HSE06@PBE predicts that a 2D sheet of Mo₃S₅Te (+2% biaxial strain in its plane) (remark: doubtful) has an E_vac − E_VBM of 5.39 eV.

GFN1-xTB (tight binding) gives Al₃BAs₄ (R3m, No. 160) a cell volume per atom of 19.5 Å³/atom.

DFT-PBEsol gives a sheet of Ge2SSe an E_vac − E_VBM of 4.42 eV.

PBE+U gives VLaCa₂O₆ (P2₁/c, No. 14) a cell volume per atom of 13.5 Å³/atom.

DFT-PBEsol predicts that a 2D sheet of Bi₂PbTe₄ (remark: without LO-TO splitting) has a highest-frequency Γ mode without LO–TO splitting of 145 cm-1.

DFT-PBE predicts that ScInAlN3 (P3m1) has a formation energy per atom of -0.83 eV atom⁻¹.

DFT-PBEsol predicts that GeSiO4 (Cmmm) (on the lattice of SnSiO4) (remark: doubtful) has an ε_s of 25.1.

In the lab, Ni (bcc, Im-3m) shows a saturation moment per atom of 0.52 μB (film, grown on GaAs(100), thickness up to 3.5 nm). PW91 gives Ni (Im-3m) a net magnetic moment μ of 0.55 μB per atom.

DFT (r2SCAN) predicts that ZrHf₃O₈ (P4̄2m, No. 111) has a calculated energy gap of 4.98 eV.

DFT-PBEsol predicts that TiZrSr₂O₆ (Amm2, No. 38) has a calculated direct band gap of 2.458 eV.

PBE+D3(BJ) gives Ti₂SnS₆ (P3̄m1, No. 164) a theoretical density of 3.805 g cm⁻³, an average nearest-neighbor distance ⟨d_NN⟩ of 2.469 Å, a lattice parameter a of 3.481 Å, a c lattice constant of 16.92 Å and a mean bond length between the Ti site and its 6 nearest neighbours of 2.437 Å.

DFT (r2SCAN) gives Ru4Pt (P-3m1) (-3% biaxial strain in the (0001) plane) a cell volume per atom of 13.4 Å³/atom.

DFT-PBE gives Cd₂SeS (P4̄m2, No. 115) (-0.75% biaxial strain in the (001) plane) an E(ε) − E(0) of 0.522 meV/atom and an average of the two in-plane principal stresses (tension taken as positive) of -0.351 GPa.

GLLB-SC gives Zn₃Li₂Te₄ (P4̄3m, No. 215) (-0.8% biaxial strain in the (111) plane) a calculated direct band gap of 2.289 eV.

DFT (r2SCAN) gives SrFe2P2O8 (R-3) a largest local spin magnetic moment μ_spin of 3.660 Bohr magnetons.

DFT (r2SCAN) gives Ge₅Si₁₁ (Pm, No. 6) (-1% biaxial strain in the (001) plane) a cell volume per atom of 20.5 Å³/atom.

DFT-PBEsol predicts that 3R-ScCuO₂ has a wavenumber of the lowest-lying optical phonon at the Brillouin zone centre (negative if imaginary) of 134.7 cm-1, a direction-averaged optical dielectric constant of 6.066, a mean long-wavelength refractive index of 2.463 and a linear birefringence (e-ray index minus o-ray index) of -0.165.

DFT-PBE gives ScSbGa₄Al₂N₈ (I4̄m2, No. 119) a theoretical density of 5.002 g cm⁻³, an average nearest-neighbor distance ⟨d_NN⟩ of 1.975 Å, a lattice parameter a of 6.624 Å, a c lattice constant of 9.255 Å and a mean bond length between the Sb site and its 4 nearest neighbours of 2.203 Å.

DFT-PBEsol gives a 2D sheet of AuBr an E_vac − E_VBM of 5.27 eV.

PBE+U predicts that MnFeNaO₄ (Imma, No. 74) has a formation energy per atom of -1.83 eV atom⁻¹.

PET-OMAD-S (machine-learned potential) predicts that Zr₂HfCN₂ (P3m1, No. 156) (remark: without LO-TO splitting) has a highest-frequency Γ mode without LO–TO splitting of 602 cm-1.

PET-MAD-S 1.6 (machine-learned potential) gives BAlNSb (Pmm2, No. 25) (at 9 GPa) a cell volume per atom of 13.4 Å³/atom.

BLYP+D3(BJ) predicts that Sn₂S₃Se (Cm, No. 8) (+2.4% biaxial strain in the (100) plane) has a m_h* (harmonic average over directions) of 0.614 m0.

DFT (r2SCAN) predicts that Ti₃Hf₂N₅ (C2/m, No. 12) (-1% biaxial strain in the (001) plane) has a longest N–X distance (X = first-shell neighbor) of 2.243 Å and an out-of-plane strain ε_⊥ for the (001) orientation of 0.732 %.

PET-OMat-S (machine-learned potential) gives Ge₆SSe₂Te₃ (C2/m, No. 12) a cell volume per atom of 24.5 Å³/atom.

In the lab, MnSe (F-43m) shows a band gap of 3.4 eV (film). RPBE gives zinc-blende MnSe (F4̄3m, No. 216) (remark: not the ground state) a calculated energy gap of 0.00 eV.

DFT-PBE gives Hg₄SSe₂Te (Cm, No. 8) (on the lattice of Pb4SSe2Te) a density of states within about 0.2 eV of the Fermi energy of 0.111 states/eV per atom.

DFT (r2SCAN) predicts that TiSiO₄ (C2, No. 5) (+4.5% uniaxial strain along [001]) has an E(ε) − E(0) of 4.934 meV/atom and a longitudinal stress in uniaxial tension (+) or compression (−) of 2.758 GPa.

DFT (LDA) gives LaOBiSe₂ (P4/nmm, No. 129) a cell volume per atom of 23.8 Å³/atom.

DFT-PBE gives W₄TaGeSi₉ (I4mm, No. 107) a formation energy per atom of -0.30 eV atom⁻¹.

In the lab, unstrained SiC (3C, F-43m) shows a band gap of 2.2 eV (bulk). hybrid DFT (HSE06) gives zinc-blende SiC (+1.5% uniaxial strain along [110], other dimensions held) a calculated energy gap of 2.24 eV.

SevenNet-l3i5 (machine-learned potential) predicts that AlRhCu2 (P4/mmm) (remark: without LO-TO splitting) has a highest-frequency Γ mode without LO–TO splitting of 296 cm-1.